PtCu2 intermetallic (space group Fm-3m) | LDA | minimum optical phonon frequency ω_min at the Γ point (imaginary modes negative) 182.1 cm-1
Mg3STe2 (space group P-3m1), -1% biaxial strain parallel to (10-10) | PET-OMAD-S+D3(BJ) (machine-learned potential) | minimum optical phonon frequency ω_min at the Γ point (imaginary modes negative) 77.40 cm-1
Pt2AgCu intermetallic (space group P4mm) | PBEsol | minimum optical phonon frequency ω_min at the Γ point (imaginary modes negative) 86.14 cm-1 | basal-plane ρe-ph at room temperature 7.549 micro-ohm cm | c-axis electron-phonon resistivity at room temperature 12.29 micro-ohm cm | λep 0.299 | electron MFP at room temperature 12.10 nm
2H-WS2 (space group P63/mmc), ε_[11-20] = +1.5%, uniaxial | rev-vdW-DF2 | minimum optical phonon frequency ω_min at the Γ point (imaginary modes negative) 25.43 cm-1 | κl,avg (300 K) 119.1 W/m·K | basal-plane (⊥ c) lattice thermal conductivity at room temperature 177.2 W/m·K | c-axis component of the lattice thermal conductivity tensor at room temperature 3.133 W/m·K | directionally averaged lattice thermal conductivity at room temperature without isotope scattering 163.6 W/m·K [lab value: unstrained WS2 (P63/mmc): thermal conductivity = 53 W/(m K) (bilayer), thermal conductivity = 124 W/(m K) (in the basal plane, 295 K), thermal conductivity = 2.9 W/(m K) (along c, 295 K, frequency-domain thermoreflectance)]
magnesium hafnium carbide MgHf2C (space group P63/mmc) | MACE-MPA-0 (machine-learned potential) | minimum optical phonon frequency ω_min at the Γ point (imaginary modes negative) 25.42 cm-1
Zr2CaTeO8 (space group Cmmm), +3% biaxial strain parallel to (001) | r2SCAN | minimum optical phonon frequency ω_min at the Γ point (imaginary modes negative) 95.70 cm-1
CsNa2Bi intermetallic (space group Fm-3m) | PET-OMat-S (machine-learned potential) | minimum optical phonon frequency ω_min at the Γ point (imaginary modes negative) 47.78 cm-1
vanadium selenide V2Se (space group P4/nmm) | vdW-DF3-opt1 | minimum optical phonon frequency ω_min at the Γ point (imaginary modes negative) 48.12 cm-1
Mg2STe (space group I-42d), at 3 GPa | r2SCAN | minimum optical phonon frequency ω_min at the Γ point (imaginary modes negative) 65.78 cm-1 | κl,avg (300 K) 7.426 W/m·K | basal-plane (⊥ c) lattice thermal conductivity at room temperature 7.532 W/m·K | c-axis component of the lattice thermal conductivity tensor at room temperature 7.214 W/m·K | directionally averaged lattice thermal conductivity at room temperature without isotope scattering 7.698 W/m·K
HfPdCuIn intermetallic (space group F-43m), +4.5% biaxial strain parallel to (110) | PBEsol | minimum optical phonon frequency ω_min at the Γ point (imaginary modes negative) 65.97 cm-1
Ta3PdZn2 intermetallic (space group P4/mmm) | PBEsol | minimum optical phonon frequency ω_min at the Γ point (imaginary modes negative) 80.06 cm-1
AlGa5P4As2 (space group P3m1), ε_[11-20] = +1%, uniaxial | GFN1-xTB (tight binding) | minimum optical phonon frequency ω_min at the Γ point (imaginary modes negative) 33.19 cm-1
IBrCl2 (space group P-1) | rVV10 | minimum optical phonon frequency ω_min at the Γ point (imaginary modes negative) 42.66 cm-1
ordered Ga1.5Al1.5BSb4 (space group R3m) | PBEsol | minimum optical phonon frequency ω_min at the Γ point (imaginary modes negative) 24.25 cm-1
lead tin oxide Pb3SnO6 (space group R-3) | MACE-MPA-0+D3(BJ) (machine-learned potential) | minimum optical phonon frequency ω_min at the Γ point (imaginary modes negative) 47.34 cm-1
TiNbSi2As2 (space group P4mm) | SevenNet-0 (machine-learned potential) | minimum optical phonon frequency ω_min at the Γ point (imaginary modes negative) 75.11 cm-1
CaK2H3F (space group Immm), +0.5% biaxial strain parallel to (001) | PBEsol | minimum optical phonon frequency ω_min at the Γ point (imaginary modes negative) 65.16 cm-1
strontium aluminum oxide Sr3Al2O6 (space group I4/mmm) | r2SCAN | minimum optical phonon frequency ω_min at the Γ point (imaginary modes negative) 95.04 cm-1 | κl,avg (300 K) 8.828 W/m·K | basal-plane (⊥ c) lattice thermal conductivity at room temperature 10.06 W/m·K | c-axis component of the lattice thermal conductivity tensor at room temperature 6.372 W/m·K | directionally averaged lattice thermal conductivity at room temperature without isotope scattering 8.858 W/m·K
Co2NiAl intermetallic (space group P4/mmm), under an applied pressure of 12 GPa | PBEsol | minimum optical phonon frequency ω_min at the Γ point (imaginary modes negative) 208.9 cm-1
chalcopyrite MgGeP2, ε_[001] = +2.4%, uniaxial | r2SCAN+D3(BJ) | minimum optical phonon frequency ω_min at the Γ point (imaginary modes negative) 111.9 cm-1 | mean clamped-ion dielectric constant 8.385 | orientationally averaged refractive index in the long-wavelength limit 2.896
Zn3GaAl intermetallic (space group P63mc) | PBEsol | minimum optical phonon frequency ω_min at the Γ point (imaginary modes negative) 23.16 cm-1 | basal-plane ρe-ph at room temperature 8.834 micro-ohm cm | c-axis electron-phonon resistivity at room temperature 6.734 micro-ohm cm | λep 0.595 | electron MFP at room temperature 10.31 nm
stannite-type ZnCu2SiTe4, ε_[110] = -0.75%, uniaxial | r2SCAN | minimum optical phonon frequency ω_min at the Γ point (imaginary modes negative) 56.90 cm-1
WRb3O3F3 (space group R3), using the K3WO3F3 cell parameters | r2SCAN | minimum optical phonon frequency ω_min at the Γ point (imaginary modes negative) 45.84 cm-1 | mean clamped-ion dielectric constant 2.562 | orientationally averaged refractive index in the long-wavelength limit 1.601 | optical anisotropy Δn (ne − no) -0.065
Au3Cu intermetallic (space group Pm-3m), -1% biaxial strain parallel to (110) | PET-MAD-S 1.6 (machine-learned potential) | minimum optical phonon frequency ω_min at the Γ point (imaginary modes negative) 81.48 cm-1